First-principles data

[GW (G0W0@PBEsol)] lanthana (P6/mmm, no. 191), biaxial ε_∥ = +2%, (0001) plane: computed E_gap = 2.87 eV [lab value: unstrained La2O3 (hexagonal, P-3m1): band gap = 5.8 eV]
[PBE] SbO2 (I41/amd): computed E_gap = 0.00 eV [lab value: SbO2 (Pna21): band gap = 3.26 eV (powder, UV-vis absorption at room temperature)]